Simulation summary

Compound; Symmetry; Case; experiment; Theory; Result
Sr3Ru2O9; P-1, no. 2; -; -; r²SCAN; calculated E_g (direct) 0.28 eV
Ca3Pu2TiN6; Cm; -; -; HSE06; calculated E_g (direct) 1.48 eV
MgNi2O4; C2/m, no. 12; -; -; HSE06; calculated E_g (direct) 1.58 eV
CeCl2F; C2/c, no. 15; -; -; HSE06; calculated E_g (direct) 4.76 eV
La3CuGeSe7; P63; on the r2SCAN+rVV10 structure; band gap = 2.0 eV (hexagonal, approximate value); G0W0@r2SCAN; calculated E_g (direct) 2.42 eV
Rb2Cu3Br8; P-1, no. 2; -; -; HSE06; calculated E_g (direct) 2.08 eV
SrLaCuSeS2; Cmcm, no. 63; -; -; GW (G0W0@r2SCAN); "calculated E_g (direct) 2.69 eV; calculated band gap in the presence of spin-orbit coupling 2.59 eV; calculated SOC-corrected minimum direct gap 2.68 eV"
La2Cu2O2TeSe; P4mm, no. 99; -; -; GW (G0W0@r2SCAN); "calculated E_g (direct) 2.49 eV; calculated band gap in the presence of spin-orbit coupling 2.36 eV; calculated SOC-corrected minimum direct gap 2.36 eV"
Li2IrO3; C2/c, no. 15; -; Li2IrO3 (C2/m): band gap = 0.34 eV (optical conductivity onset); HSE06; "calculated E_g (direct) 1.73 eV; calculated band gap in the presence of spin-orbit coupling 1.55 eV; calculated SOC-corrected minimum direct gap 1.58 eV"
chalcopyrite CuAlS2; I-42d; on the r2SCAN structure; band gap = 3.5 eV (chalcopyrite); G0W0@PBE; calculated E_g (direct) 3.23 eV
NiRhF6; R-3, no. 148; -; -; GW (G0W0@r2SCAN); "calculated E_g (direct) 0.85 eV; quasiparticle weight at the valence band maximum 0.47; QP weight at the CBM 0.45"
rutile TiO2; -; r²SCAN-relaxed geometry; smallest direct gap = 3.2 eV (rutile); G0W0@HSE06; calculated E_g (direct) 3.61 eV
Cu2ZnSnTeSe3; Cm; -; -; GW (G0W0@HSE06); calculated E_g (direct) 0.77 eV
Sr3Cu2Zn2As4; P-3m1; -; -; GW (G0W0@HSE06); calculated E_g (direct) 0.79 eV
chalcopyrite AgGaSe2; -; r²SCAN-relaxed geometry; band gap = 1.8 eV (chalcopyrite, 298 K, direct); G0W0@PBE; calculated E_g (direct) 1.36 eV
Rb2BiF6; P2_1/c, no. 14; -; -; r²SCAN; "calculated E_g (direct) 0.64 eV; calculated band gap in the presence of spin-orbit coupling 0.61 eV"
chalcopyrite CuAlSe2; I-42d, no. 122; r²SCAN-relaxed geometry; band gap = 2.71 eV (chalcopyrite); G0W0@r2SCAN, plus r2SCAN's shift by spin-orbit coupling; calculated E_g (direct) 2.42 eV
AgAsSe2; R-3m; on the r2SCAN structure; AgAsSe2 (rocksalt (B1), Fm-3m): band gap = 0.9 eV; G0W0@r2SCAN, plus r2SCAN's shift by spin-orbit coupling; calculated E_g (direct) 1.08 eV
PbCo(PO4)2; C2/m, no. 12; -; -; HSE06; "calculated E_g (direct) 1.93 eV; calculated band gap in the presence of spin-orbit coupling 1.92 eV"
La3CuO2S3; Pnma, no. 62; r²SCAN-relaxed geometry; -; G0W0@PBE; calculated E_g (direct) 2.05 eV
BaSrAg2P2; P-3m1, no. 164; -; -; GW (G0W0@r2SCAN); "calculated E_g (direct) 1.12 eV; quasiparticle weight at the valence band maximum 0.76; QP weight at the CBM 0.77; calculated band gap in the presence of spin-orbit coupling 0.91 eV; calculated SOC-corrected minimum direct gap 1.11 eV"
AgCuHgSiSe4; I-4, no. 82; -; -; GW (G0W0@HSE06); "calculated E_g (direct) 1.13 eV; calculated band gap in the presence of spin-orbit coupling 1.10 eV; calculated SOC-corrected minimum direct gap 1.10 eV"